{"formula": "KNaCdS2", "sg": "I-4m2", "xc": "r2SCAN+D3(BJ)", "static ε_r": 14.7}
{"formula": "LaPtBi2", "sg": "P4/nmm", "xc": "MS2", "remark": "doubtful: it includes the strain energy of another functional's geometry", "formation enthalpy [eV per atom]": -0.73}
{"formula": "antiperovskite tetramanganese nitride", "case": "+1% uniaxial strain along [001]", "xc": "PBEsol", "remark": "doubtful", "volume [Å³/atom]": 10.1, "measured": "unstrained Mn4N (Pm-3m): volume 11.57 Å³/atom (diffraction)"}
{"formula": "trigonal Ga2AlAs3", "sg": "P3m1", "xc": "r2SCAN", "volumetric mass density [g/cm³]": 4.750, "average nearest-neighbour interatomic distance [angstrom]": 2.453, "length of lattice vector a [angstrom]": 4.011, "lattice constant c [angstrom]": 9.817, "average nearest-neighbor distance at the 4-coordinate As site [angstrom]": 2.455}
{"formula": "Ba2CaSe3", "sg": "P-3m1", "xc": "PET-OMAD-S (machine-learned potential)", "volume [Å³/atom]": 31.7}
{"formula": "CoAg2SnSe4", "sg": "I-4", "xc": "HSE06", "remark": "not the ground state", "highest spin moment of any atom [μB]": 2.457}
{"formula": "TaAlCu4", "sg": "F-43m", "xc": "HSE06", "lowest q = 0 optical phonon frequency ν_opt (minus sign if imaginary) [cm-1]": 62.31}
{"formula": "orthorhombic Mg4HgSeTe4", "sg": "Imm2", "xc": "optPBE-vdW", "volume [Å³/atom]": 33.6}
{"formula": "monoclinic GeIBr2", "sg": "C2/m", "case": "at 8 GPa", "xc": "HSE06+D3", "length of lattice vector a [angstrom]": 6.326, "b-axis length [angstrom]": 10.60, "lattice constant c [angstrom]": 6.868, "volumetric mass density [g/cm³]": 5.504, "average nearest-neighbour interatomic distance [angstrom]": 2.312, "shortest I nearest-neighbour distance [angstrom]": 2.449}
{"formula": "chalcopyrite AgGaS2", "sg": "I-42d", "xc": "PBEsol+SOC", "computed bandgap [eV]": 0.92, "measured": "band gap 2.56 eV"}
{"formula": "trigonal Ta2Mo4C3N3", "sg": "P3m1", "xc": "rMS-RPBEl", "volume [Å³/atom]": 10.4}
{"formula": "gamma-indium(II) selenide", "case": "-2% biaxial strain in the (0001) plane", "xc": "PET-OMat-S+D3(BJ) (machine-learned potential)", "strain energy per atom [meV atom⁻¹]": 5.549, "average in-plane stress (tensile positive) [GPa]": -1.552}
{"formula": "monoclinic In3AsS2Se4", "sg": "Cm", "xc": "LDA", "remark": "doubtful: the gap is so narrow that the bands may be inverted", "electron band mass [m0]": 0.39}
{"formula": "Ta2Pb", "sg": "I4/mmm", "xc": "r2SCAN+SOC", "formation enthalpy [eV per atom]": 0.27}
{"formula": "Ag2In2Se3S", "sg": "C2", "xc": "r2SCAN", "volumetric mass density [g/cm³]": 5.470, "average nearest-neighbour interatomic distance [angstrom]": 2.545, "length of lattice vector a [angstrom]": 13.15, "b-axis length [angstrom]": 6.124, "lattice constant c [angstrom]": 6.043, "angle β between the conventional lattice vectors a and c [degrees]": 117.0}
{"formula": "rhombohedral PdPtCl6", "sg": "R-3", "xc": "HSE06", "computed bandgap [eV]": 0.00}